CuTlO2 (space group R-3m) by DFT-PBEsol => volume per atom 12 A^3/atom
Cu2InGaSe4 (space group I-4) by DFT-PBE => volume per atom 24 A^3/atom
K6ZnS4 (space group P6_3mc), ε_[11-20] = +0.75%, uniaxial by DFT (LDA) => calculated energy gap 1.8 eV
polar orthorhombic hafnium oxide (space group Pca2_1) by GW (G0W0@PBE) => calculated energy gap 6.0 eV [measured: HfO2 (phase not stated): band gap 5.5 eV (bulk)]
zirconium titanate (space group Pc), ε_[100] = +1.5%, uniaxial by DFT-PBEsol => volume per atom 11 A^3/atom
CaLa2S4 (space group I-42d), -1% biaxial strain in the (001) plane by HSE06@PBE => calculated energy gap 3.0 eV [measured: unstrained CaLa2S4 (Th3P4 type, I-43d): band gap 2.7 eV (powder)]
Ta3Nb3C2N4 (space group Pm), -0.5% biaxial strain in the (010) plane by DFT-PBE => first-shell Ta bond distance (max.) 2.192 angstrom, ε_zz (z normal to the (010) plane) 0.219 %
CsCl-type MgAg by PW91 => B_0 67 GPa [measured: bulk modulus 66.2 GPa (beta', single crystal, 250 K, from single-crystal elastic constants)]
Sn3Se4Te2 (space group P-3m1), +1% biaxial strain in the (0001) plane by PBEsol+D3(BJ) (remark: doubtful: the k-mesh, or the interpolation on it, may be too coarse) => density of states N(E) averaged over approximately E_F ± 0.2 eV 0.294 states/eV per atom
LaScNb2O8 (space group I-4) by DFT-PBE (remark: doubtful) => harmonic average of the effective mass of holes over crystal directions 1.796 m0
FeCo3Ni3Ge (space group P4mm), ε_[100] = -1.2%, uniaxial by PET-OMat-S (machine-learned potential) => volume per atom 11 A^3/atom
FeNi3B4 (space group Pm) by DFT-PBEsol => net magnetization 0.1 μB/atom
hunchunite (Au2Pb), biaxially strained by -1% in the (001) plane by DFT (r2SCAN) => volume per atom 22 A^3/atom [measured: unstrained Au2Pb (Fd-3m): volume 20.75 Å³/atom (diffraction)]
Fe4Co3Ni (space group Im-3m), ε_[111] = +1%, uniaxial by MEAM (force field) => E_strain 1.267 meV atom⁻¹, axial stress under uniaxial loading (tensile positive) 3.451 GPa
silicon-II by GFN1-xTB (tight binding) => lowest zone-centre optic mode frequency (negative when imaginary) 133.5 cm⁻¹
GaAlN2 (space group Pmn21), +3% biaxial strain in the (100) plane, other dimensions held by PW91 => electron band mass 0.23 m0
TiSnSSe3, sheet, +1% uniaxial strain along a shortest lattice vector by DFT-PBEsol => density of states N(E) averaged over approximately E_F ± 0.2 eV 0.211 states/eV per atom, E_strain 0.602 meV atom⁻¹, uniaxial stress as force per unit width (positive for tension) 0.559 N/m
bismuth niobate (space group Cmmm) by DFT-PBEsol => volume per atom 14 A^3/atom [measured: BiNbO4 (P-1): volume 13.55 Å³/atom (diffraction)]
HfSi4C5 (space group R3m) by DFT-PBEsol (remark: doubtful: it includes the strain energy of another functional's geometry) => E_form -0.2 eV per atom
AlInN2 (space group Pm) by DFT-PBEsol => calculated minimum direct band gap 1.804 eV [measured: Al0.5In0.5N (alloy, wurtzite, P63mc): optical gap 2.56 eV (film, sputtered on sapphire, degenerate n-type 10^20-10^21 cm-3, Burstein-Moss shifted)]
Ga5AlN6 (space group Cm), biaxially strained by -3% in the (001) plane by DFT-PBE => harmonic average of the effective mass of holes over crystal directions 0.472 m0, E_strain 23.86 meV atom⁻¹, average of the two in-plane principal stresses (tension taken as positive) -11.30 GPa
Zr3N2 (space group R-3c) by DFT-PBE => cell parameter a 5.655 angstrom, lattice parameter c 15.74 angstrom, ρ 6.894 g cm⁻³, ⟨d_NN⟩ 2.270 angstrom, smallest first-neighbour distance of zirconium 2.270 angstrom, first-shell Zr bond distance (max.) 2.308 angstrom
ZrTeSe (space group P3m1) by PET-MAD-S 1.6 (machine-learned potential) (remark: doubtful: it includes the strain energy of another functional's geometry) => E_form -1.3 eV per atom
ScInN2 (space group R-3m), biaxially strained by +1% in the (0001) plane by DFT (LDA) => calculated energy gap 1.9 eV
In3GaSe4 (space group Cmmm) by DFT (r2SCAN) => lowest zone-centre optic mode frequency (negative when imaginary) 28.60 cm⁻¹
Be2InN2Cl (space group P-6m2) by DFT-PBE (remark: without LO-TO splitting) => highest optical phonon frequency at Γ 753 cm⁻¹
HfFeCoNi (space group Pmm2) by WC => net magnetization 0.9 μB/atom
lithium indium oxide (space group R-3m), ε_[0001] = -1.5%, uniaxial by PBE+D3(BJ) (remark: without LO-TO splitting) => highest optical phonon frequency at Γ 484 cm⁻¹
Ca4PtO6 (space group R-3c) by HSE06@PBE => calculated minimum direct band gap 4.196 eV
In2PAs (space group P3m1) by WC => volume per atom 27 A^3/atom
Pb3HfNb2O9 (space group Cmmm), biaxially strained by -1.2% in the (001) plane by DFT (r2SCAN) => first-shell Hf bond distance (max.) 2.055 angstrom, ε_zz (z normal to the (001) plane) 0.790 %
AlGa3O6 (space group Cm), biaxially strained by +1% in the (010) plane by DFT-PBE => electron band mass 0.26 m0